Crystal; Symmetry; Theory; Shear modulus μ [GPa]; Young's modulus [GPa]; Poisson's coefficient ν; ρ [g/cm³]; Bulk modulus under hydrostatic loading [GPa]; Universal anisotropy factor AU; experiment
CaRh2P2; I4/mmm; r2SCAN; 78.3; 199; 0.27; 6.57; 146; 0.09; -
Hf2FeSb; P21/m; r2SCAN; 57.9; 150; 0.29; 11.3; 119; 1.5; -
Sr3CuRhO6; C2/c; r2SCAN; 56.8; 145; 0.28; 5.82; 109; 0.25; -
LaSc2Te4; Cmcm; r²SCAN+rVV10; 26.6; 68.9; 0.30; 5.86; 56.0; 0.66; -
WMoSe2S2; P-3m1; r²SCAN+rVV10; 39.0; 94.8; 0.21; 7.19; 40.1; 5.1; -
SrCaTe4; P4/nbm; r²SCAN+rVV10; 23.9; 59.5; 0.25; 5.41; 38.4; 1.3; -
CaPd4In2Sn; R-3m; r2SCAN; 26.7; 73.8; 0.38; 9.17; 102; 0.67; -
ZrFeIr; Imma; r2SCAN; 90.8; 236; 0.30; 11.8; 197; 0.29; -
HfZr2InC; P4/mmm; r2SCAN; 81.2; 205; 0.26; 8.63; 143; 0.17; -
Fr2TlBiI6; Fm-3m; r²SCAN+rVV10; 7.0; 18.2; 0.31; 5.43; 15.7; 4.4; -
URhSi; Pnma; r2SCAN; 61.9; 160; 0.29; 11.3; 126; 0.42; -
PbPd(IO3)4; P1; r2SCAN; 17.7; 43.3; 0.23; 5.76; 24.5; 1.1; -
YPtAl4; Cmcm; r2SCAN; 58.4; 147; 0.26; 5.92; 103; 0.39; -
CaCu4Al8; I4/mmm; r2SCAN; 74.2; 180; 0.21; 4.32; 105; 0.01; -
AgSn4(PO4)6; P-1; r2SCAN; 35.4; 90.3; 0.28; 4.14; 64.8; 2.7; -
Au8In3; C2/m; r2SCAN; 10.1; 29.4; 0.45; 15.6; 87.6; 15; -
Ca3Ta2O8; Cmce; r2SCAN; 40.9; 106; 0.30; 5.13; 86.4; 0.27; -
YPt7Sn2P2; I4/mmm; r2SCAN; 49.7; 134; 0.35; 12.7; 147; 1.4; -
Pd2GeAs; Pmc21; r2SCAN; 37.5; 102; 0.36; 8.97; 124; 0.83; -
GeS2; P42/nmc; r²SCAN+rVV10; 19.3; 48.9; 0.26; 3.42; 25.9; 7.5; "GeS2 (amorphous): shear modulus 8.9 GPa, Young's modulus 20 GPa, bulk modulus 13.5 GPa; GeS2 (orthorhombic, Fdd2): density 3.01 g/cm³ (298 K)"
YAu; Cmcm; r2SCAN; 17.7; 49.9; 0.41; 9.98; 88.5; 11; -
MoAlB MAB phase; Cmcm; r2SCAN; 154; 377; 0.22; 6.41; 225; 0.32; shear modulus 151.2 GPa (layered orthorhombic MoAlB, ceramic, 300 K, resonant ultrasound spectroscopy), Young's modulus 372.9 GPa (layered orthorhombic MoAlB, ceramic, 300 K, resonant ultrasound spectroscopy), density 6.373 g/cm³, bulk modulus 232.9 GPa (layered orthorhombic MoAlB, ceramic, 300 K, resonant ultrasound spectroscopy)
CuCo4InSe8; F-43m; r2SCAN; 43.8; 113; 0.30; 6.52; 92.8; 0.25; -
Mg2WPd9; P4/mmm; r2SCAN; 66.1; 175; 0.32; 10.9; 163; 1.0; -